{"compound": "PSeSiTeY4", "space_group": "P2/m, No. 10", "method": "TM", "volume [A^3/atom]": 24.8}
{"compound": "InTaO4", "space_group": "C2/m", "method": "HSE06", "volume [A^3/atom]": 14.2, "measured": "InTaO4 (P2/c): volume = 11.98 Å³/atom (diffraction)"}
{"compound": "calcium platinum silicide (CaPtSi)", "space_group": "Pnma, No. 62", "method": "rev-vdW-DF2", "volume [A^3/atom]": 18.8}
{"compound": "Ba2O3S3Sn2", "space_group": "Fmmm, No. 69", "method": "SevenNet-l3i5 (machine-learned potential)", "volume [A^3/atom]": 20.3}